First-principles data

DFT (PBE) gives In2AsSb [R-3m] a lattice parameter a of 4.125 Å, a c-axis lattice parameter of 21.49 Å, a mass density of 6.706 g/cc, a mean NN distance of 2.928 Å and a minimum nearest-neighbour distance of 2.872 Å.
DFT (PBE) predicts that the point defect Zn_In in InBP2 [No. 160] (1 in 7) has a lattice parameter a of 3.623 Å, a c-axis lattice parameter of 18.91 Å, a mean dopant-site bond length (CN = 4) of 2.321 Å and a lattice volume change on a per-atom basis of -3.253 %.
DFT (PBE) predicts that GaIn5P2As4 [No. 1] has a lattice parameter a of 4.258 Å, a b lattice parameter of 7.421 Å and a c-axis lattice parameter of 11.30 Å.
DFT (PBE) gives the point defect B_C in Zr2CN [No. 166] (25% B) a lattice parameter a of 3.308 Å, a c-axis lattice parameter of 16.21 Å, a mean dopant-site bond length (CN = 6) of 2.350 Å and a lattice volume change on a per-atom basis of 1.436 %.
DFT (PBE) gives the point defect Si_As in thortveitite-type Mg2As2O7 (1 in 6) a lattice parameter a of 6.632 Å, a b lattice parameter of 8.574 Å, a c-axis lattice parameter of 4.833 Å, a mean dopant-site bond length (CN = 4) of 1.636 Å and a lattice volume change on a per-atom basis of -1.069 %.
DFT (PBEsol) predicts that cubic Sn3Y has a lattice parameter a of 4.645 Å, a mass density of 7.373 g/cc, a mean NN distance of 3.285 Å and a minimum nearest-neighbour distance of 3.285 Å. Experiment gives it a = 4.667 Å (experimental value quoted from Kawashima et al.).
DFT (PBE) predicts that GeO2 [C2] has a lattice parameter a of 7.947 Å, a b lattice parameter of 12.77 Å and a c-axis lattice parameter of 5.209 Å.
DFT (PBE) predicts that the point defect P_Se in a sheet of TiSSe (1 in 12) has a lattice parameter a of 3.468 Å, a vertical height h between the lowest and highest atoms of 3.002 Å, a mean dopant-site bond length (CN = 3) of 2.437 Å and a per-atom area change ΔA/A_0 of -0.434 %.